Task: estimate the DFT-r2SCAN result for GeSi3Ti3W in Pm, #6.
Answer: volume 15.0 Å³ per atom

Q: What does GFN1-xTB (tight binding) give for C2Ge2Si3Sn in Pmm2, #25 (+2.4% equibiaxial strain in (001))?
A: The volume is 17.3 Å³ per atom.

Q: What does MACE-MPA-0+D3(BJ) (machine-learned potential) give for GeSiN2 in R3m (+2% biaxial strain in the (0001) plane)?
A: The volume is 13.4 Å³ per atom.

Task: estimate the DFT-PBE result for HfSi in Cmmm, #65.
Answer: volume 17.7 Å³ per atom
When HfSi (Pnma) is measured, the volume is 16.97 Å³/atom (diffraction).

Task: estimate the GFN1-xTB (tight binding) result for fcc Pt.
Answer: volume 17.3 Å³ per atom
Experimentally, Pt (Fm-3m) has a volume of 15.08 Å³/atom (diffraction).

Task: estimate the DFT-PBE result for CdS2Zn in P3m1, #156.
Answer: volume 23.1 Å³ per atom

Q: What does DFT-PBEsol give for CoCuIn2 in P-6m2, #187?
A: The volume is 16.3 Å³ per atom.

Q: What does CHGNet 0.3.0 (machine-learned potential) give for AlC3V4 MAX phase (+4.5% equibiaxial strain in (0001))?
A: The volume is 11.1 Å³ per atom.

Q: What does DFT-PBEsol give for body-centered cubic Au?
A: The volume is 17.0 Å³ per atom.
Experimentally, Au (Fm-3m) has a volume of 16.88 Å³/atom (293 K, diffraction).

Q: What does PET-MAD-S 1.6 (machine-learned potential) give for LaIr3Si2 in P6/mmm (-1% biaxial strain in the (0001) plane)?
A: The volume is 16.6 Å³ per atom.

Q: What does DFT-PBE give for AlAs2GaIn2N2 in P2, #3 (uniaxial strain ∥ [010]: -0.8%)?
A: The volume is 19.1 Å³ per atom.

Task: estimate the DFT-PBEsol result for GeSi3 in Imm2 (+1.5% biaxial strain in the (010) plane).
Answer: volume 21.3 Å³ per atom

Q: What does SevenNet-0 (machine-learned potential) give for Au2Bi in P63/mmc, #194 (under an applied pressure of 1.5 GPa)?
A: The volume is 22.1 Å³ per atom.
Experiment gives Au2Bi (Fd-3m) at ambient pressure a volume of 20.87 Å³/atom (diffraction).

Task: estimate the DFT (LDA) result for O4TiV in I-4m2, #119 (initially of Imm2 symmetry).
Answer: volume 10.6 Å³ per atom

Q: What does PET-OMat-S (machine-learned potential) give for Ti4GaC2Bi in P-6m2 (-0.75% uniaxial strain along [0001])?
A: The volume is 14.9 Å³ per atom.

Q: What does DFT (LDA) give for Ga3Nb in I4/mmm, #139?
A: The volume is 15.2 Å³ per atom.
As measured, it has a volume of 15.65 Å³/atom (293 K, diffraction).

Q: What does PET-OMAD-S (machine-learned potential) give for A-La2O3 (remark: doubtful: it relaxed to a cell whose proportions differ from the given one's by over 8%)?
A: The volume is 15.8 Å³ per atom.
When La2O3 (Ia-3) is measured, the volume is 18.62 Å³/atom (diffraction).

Q: What does rev-vdW-DF2 give for C6Ta4VW in P3m1, #156 (-2.4% equibiaxial strain in (0001))?
A: The volume is 10.3 Å³ per atom.

Task: estimate the RPBE result for Ge3Sn in P-3m1, #164 (+0.8% equibiaxial strain in (0001)).
Answer: volume 28.0 Å³ per atom

Task: estimate the vdW-DF-cx result for CdCl3K in Pm-3m, #221.
Answer: volume 27.3 Å³ per atom

Q: What does PET-OMAD-S (machine-learned potential) give for MoS9W2 in Cmmm, #65?
A: The volume is 27.0 Å³ per atom.

Task: estimate the optB88-vdW result for AlB5N6 in Amm2, #38.
Answer: volume 10.0 Å³ per atom

Task: estimate the DFT-PBEsol result for HfVSiGe in Pmm2 (at 10 GPa).
Answer: volume 14.7 Å³ per atom

Q: What does DFT-PBEsol give for Cu2AlGaO4 in Imm2 (+1% biaxial strain in the (001) plane)?
A: The volume is 10.6 Å³ per atom.

Q: What does PET-OMat-S+D3(BJ) (machine-learned potential) give for TiSi2O6 in C222 (+2% uniaxial strain along [100])?
A: The volume is 15.9 Å³ per atom.

Task: estimate the DFT-PBE result for GaN3Sc2 in I4/mmm, #139.
Answer: volume 11.1 Å³ per atom

Task: estimate the PET-MAD-S 1.6 (machine-learned potential) result for GePt6Si2 in P31m, #157 (+2.25% equibiaxial strain in (0001)).
Answer: volume 15.3 Å³ per atom

Task: estimate the PET-OMat-S (machine-learned potential) result for AlFe2Si in Fm-3m, #225.
Answer: volume 11.0 Å³ per atom

Task: estimate the DFT (LDA) result for AsGaInP in Pmm2, #25 (uniaxial strain ∥ [010]: +2.4%).
Answer: volume 23.7 Å³ per atom

Task: estimate the DFT-PBEsol result for CaHf2O6Sr in P4/mmm, #123.
Answer: volume 13.6 Å³ per atom

Task: estimate the DFT-r2SCAN result for HfN2Zr in Pmma, #51.
Answer: volume 11.8 Å³ per atom

Task: estimate the PET-MAD-S 1.6+D3(BJ) (machine-learned potential) result for Au2Cl3I3K2 in Fmm2, #42.
Answer: volume 33.2 Å³ per atom